Computed values

Calculations on the (100) surface of ordered Zr₀.₅Ti₀.₅O₂ [Pmn2₁] (5.8 Å film) with SevenNet-l3i5 (machine-learned potential) yield an E_surf of 0.29 J/m2.
With r2SCAN+rVV10, we obtain for a 2D form of 2H-MoTe₂ [P6₃/mmc] (2 layers) a cleaving energy of 0.37 J/m2.
Calculations on the (001) surface of rutile RuO₂ (6.2 Å film) with DFT (PBE) yield a D(E) averaged from about 0.2 eV below to about 0.2 eV above EF of 0.562 states/eV per atom.
Calculations on the (112̄0) surface of ordered AlP₀.₅As₀.₅ [R3̄m] (12.7 Å film) with MACE-MPA-0 (machine-learned potential) yield an E_surf of 0.70 J/m2.
Calculations on the (0001) surface of Rh2O3 [R-3c] (9.4 Å film) with HSE06 hybrid DFT yield a calculated bandgap energy of 1.89 eV. As measured, bulk Rh2O3 (I, R-3c) has a band gap of 1.4 eV.
Calculations on PdSeS [P2₁/c] with DFT (PBEsol) yield an E_form of -0.29 eV per atom.
With PW91, we obtain for the (100) surface of beta-Ga₂O₃ (18.2 Å film) (remark: doubtful: it includes the strain energy of another functional's geometry) an E_surf of 0.48 J/m2.
Calculations on the (001) surface of B27-TiB (6.8 Å film) with DFT (PBE) yield an average nearest-neighbor distance of 2.013 Å, a film thickness measured between the outermost atomic centers of 5.719 Å and a shortest nearest-neighbor distance of 1.728 Å.
Calculations on TaVSb₂O₁₀ [Cm] with DFT (PBEsol) (remark: doubtful: it includes the strain energy of another functional's geometry) yield an E_form of -1.88 eV per atom.
With SevenNet-l3i5 (machine-learned potential), we obtain for PbHfS3 [Pnma] a V/N of 24.8 Å³ per atom. Measurements on it find a volume of 23.40 Å³/atom (diffraction).
With r2SCAN meta-GGA, we obtain for the (010) surface of PtCu₂ [P2₁/m] (4.0 Å film) an E_surf of 1.97 J/m2.
Calculations on HfWC [P3m1] with SevenNet-l3i5 (machine-learned potential) yield a V/N of 14.2 Å³ per atom.
With DFT (PBEsol), we obtain for a Ge_Si center in a sheet of SnSiTe (5.56% Ge) a WF of 4.87 eV.
With PBE+D3(BJ), we obtain for a Te_In⁰ center in ordered In₀.₂₅Ga₀.₇₅Te [P3m1] (32-atom cell, from the pure elements) a formation enthalpy of 1.65 eV.
With DFT (PBEsol), we obtain for GaYAlN₃ [C2/m] a volumetric mass density of 5.886 g/cm3, an average nearest-neighbor distance of 2.110 Å, a unit cell dimension a of 16.24 Å, a cell length b of 3.143 Å, a lattice constant c of 5.303 Å and an angle β between the conventional lattice vectors a and c of 108.4 degrees.
Calculations on a Zr_Ti center (site 3 of 3) in Ti₃Ta₅C₄ [P3m1] (16.7% Zr) with DFT (PBEsol) yield a D(E) averaged from about 0.4 eV below to about 0.4 eV above EF of 0.624 states/eV per atom.
With HSE06@PBE, we obtain for a sheet of MoAsBr [R3m] (1 layer) (remark: doubtful) an EA of 4.70 eV.
Calculations on ordered Ga₀.₆Al₀.₄P₀.₂Sb₀.₈ [Cm] with PET-OMat-S (machine-learned potential) yield a bulk modulus B of 50 GPa.
Calculations on the (11-20) surface of Sn2GeSi [R3m] (4.2 Å film, hydrogen-capped) with PBE+D3(BJ) yield an ionization potential of 4.86 eV.
Calculations on the (112̄0) surface of ordered InP₀.₅Sb₀.₅ [R3m] (4.4 Å film) with DFT (PBE) yield an E_surf of 0.30 J/m2.
Calculations on PtPdTe₄ [P2₁/c] with PET-MAD-S 1.6 (machine-learned potential) yield an E_form of -0.27 eV per atom.
Calculations on Cs₂AgGaF₆ [Fm3̄m] with DFT (PBE) yield a V/N of 18.1 Å³ per atom.
With DFT (PBE), we obtain for A15 Nb3Ga [Pm-3n] an E_form of -0.19 eV per atom.
Calculations on ordered Ga₀.₅Al₀.₁₂₅In₀.₃₇₅P [Pm] with DFT (PBEsol) yield a volumetric mass density of 4.234 g/cm3, an average nearest-neighbor distance of 2.395 Å, a unit cell dimension a of 7.924 Å, a cell length b of 3.958 Å, a lattice constant c of 11.23 Å and an angle β between the conventional lattice vectors a and c of 90.03 degrees.
Calculations on the (010) surface of oP10-FeB₄ (5.3 Å film) with DFT (PBE) (remark: doubtful) yield a D(E) averaged from about 0.2 eV below to about 0.2 eV above EF of 0.486 states/eV per atom.
Calculations on the (100) surface of HfSnO₄ [C2/m] (15.8 Å film) with r2SCAN meta-GGA yield an average nearest-neighbor distance of 2.046 Å, a film thickness measured between the outermost atomic centers of 13.94 Å and a shortest nearest-neighbor distance of 2.029 Å.
Calculations on ordered GaTe₀.₂₅Se₀.₇₅ [P2/m] with PET-OMAD-S+D3(BJ) (machine-learned potential) (remark: without LO-TO splitting) yield a highest phonon wavenumber at q = 0 (without LO–TO splitting) of 301 cm-1.
Calculations on a 2D form of Bi₂InSbS₂Te₄ [Pm] (3 layers) with PBE+D3(BJ) (remark: doubtful) yield an ionization potential of 4.79 eV.
Calculations on wolframite-type MnMoO4 [P2/c] with mBJ yield a largest local spin magnetic moment μ_spin of 4.225 Bohr magnetons.
With PET-OMat-S (machine-learned potential), we obtain for a Bᵢ⁰ center in Mo₃B₂ [P4/mbm] (30-atom cell, B-rich) a formation enthalpy of 2.47 eV.
Calculations on the (001) surface of Pd2Ni3 [C2/m] (5.5 Å film) with DFT (PBEsol) yield a WF of 4.52 eV.
With DFT-LDA, we obtain for V₃TaNb₂C₆ [P6̄] a calculated bandgap energy of 0.00 eV.